Computed values

Compound; Case; Functional; Volume per atom [Å³/atom]; lab value
B3 ZnO; -0.8% uniaxial strain along [111]; PET-MAD-S 1.6+D3(BJ) (machine-learned potential); 11.6; unstrained ZnO (P63mc): volume 11.90 Å³/atom (293 K, diffraction)